Calculated properties

Within r2SCAN+rVV10, Ga2Ge3Se (I-4m2) is found to have a density of 5.19 g/cm³, an energy above competing phases of 18 meV/atom and a cohesive energy of 3.70 eV/atom.
Hf₃Si₂ (P4/mbm) was studied in r2SCAN, where its volume equals 17.9 Å³/atom.
Within r2SCAN, Al₇MgCu₂₄S₃₂ (P4̄3m) is found to have a calculated band gap of 0.00 eV.
Y₃O₄F (C2/c) was studied in r2SCAN, where its volume equals 14.7 Å³/atom.
Pd₃K₂Te₄ (P4/nmm) was studied in HSE06, where its calculated least direct gap equals 1.15 eV, its calculated band gap with spin-orbit coupling equals 0.83 eV, its density equals 4.70 g/cm³ and its energy above competing phases equals 112 meV/atom.
The (211) face of Al₂MgSc (P4/mmm) was studied in r2SCAN+rVV10, where its surface energy equals 1.58 J/m2.
BiCuTe2 (P-3m1) was studied in HSE06, where its calculated band gap equals 0.00 eV.
Within r2SCAN+rVV10, harmonic, La₂SbTe (R3̄m) is found to have a lowest optical phonon at Γ (negative if imaginary) by r2SCAN of 98 cm⁻¹, a highest phonon at Γ without the LO shift by r2SCAN of 150 cm⁻¹, a lowest phonon among the waves that double the cell (negative if imaginary) by r2SCAN of 55 cm⁻¹, a most imaginary phonon (negative, or 0 if there is none) by r2SCAN of 0 cm⁻¹, a top of the phonon spectrum by r2SCAN of 150 cm⁻¹ and a mean phonon frequency by r2SCAN of 105 cm⁻¹.
Within r2SCANh, of the electrons alone, at long wavelengths, Nb₈SiO₂₂ (C2) is found to have a refractive index of 2.127 and a birefringence of 0.069.
Within r2SCAN+rVV10, Zn₄Sb₂Te₃ (P2₁2₁2) is found to have an energy of formation of -0.34 eV/atom.
Within r2SCAN, TaMg₃O₂N₂ (R3̄m) is found to have a net moment of 0.00 μB/atom.
Within r2SCAN+rVV10, VO(PO4) (P4/n) is found to have a density of 3.51 g/cm³, an energy above competing phases of -80 meV/atom and a cohesive energy of 5.72 eV/atom.
Mn₄Sr₇O₁₅ (I4/mmm) was studied in r2SCAN+U, where its shear modulus equals 90 GPa and its Young's modulus equals 223 GPa.
ilmenite-type VCuO₃ (R3̄) was studied in HSE06, where its energy of formation equals -1.74 eV/atom.
Li4UO5 (I4/m) was studied in r2SCAN, where its shear modulus equals 55 GPa and its Young's modulus equals 137 GPa.
Within r2SCAN, Zn₂BaP₂ (P3̄m1) is found to have a volume of 22.1 Å³/atom. In the lab, Zn2BaP2 (I4/mmm) shows a volume of 21.37 Å³/atom (diffraction).